First-principles data

wurtzite InAs (space group P63mc) by LDA (remark: without LO-TO splitting) => top optical phonon 220 cm-1; vs measured: InAs (P63mc): highest zone-centre phonon = 217.2 cm⁻¹ (nanostructure, 78 K, Raman scattering)
hexagonal Al2SeS (space group P-6m2, no. 187) by PET-MAD-S 1.6+D3(BJ) (machine-learned potential) (remark: without LO-TO splitting) => top optical phonon 460 cm-1